First-principles data

We ran PET-OMat-S (machine-learned potential) on trigonal Pt<sub>3</sub>Pd<sub>2</sub>Cu (P-3m1, #164) (at 9 GPa) and found that its mean atomic volume is 14.3 A^3/atom.
We ran r2SCAN+rVV10 on 6R-TaSe<sub>2</sub> (+1% biaxial strain in the (0001) plane) and found that its mean atomic volume is 22.4 A^3/atom. Experimentally, unstrained TaSe2 (P63/mmc) has a volume of 21.58 Å³/atom (diffraction).
We ran DFT (PBEsol) on cubic YMo<sub>4</sub>Cu<sub>3</sub>O<sub>12</sub> (Im-3, #204) and found that its mean atomic volume is 10.5 A^3/atom.
We ran DFT (r2SCAN) on orthorhombic In<sub>3</sub>GaP<sub>3</sub>Sb (Amm2, #38) and found that its mean atomic volume is 26.5 A^3/atom.
We ran PET-OMAD-S (machine-learned potential) on rhombohedral Rh<sub>2</sub>Pd<sub>3</sub> (R-3m, #166) (at 4 GPa) and found that its mean atomic volume is 13.9 A^3/atom.
When tetragonal FeCuGa<sub>2</sub> (P4/mmm, #123) (+2.4% uniaxial strain along [001]) is calculated with DFT-LDA (remark: doubtful: it relaxed to a cell whose proportions differ from the given one's by over 8%), the mean atomic volume is 12.0 A^3/atom.
We ran rVV10 on triclinic C<sub>44</sub>H<sub>34</sub>N<sub>2</sub>O<sub>6</sub> (P-1, #2) and found that its mean atomic volume is 9.0 A^3/atom. In experiments on it, the volume is 9.26 Å³/atom (150 K, diffraction).
When rhombohedral SnAl<sub>2</sub>C (R-3m, #166) is calculated with DFT (PBEsol), the mean atomic volume is 16.0 A^3/atom.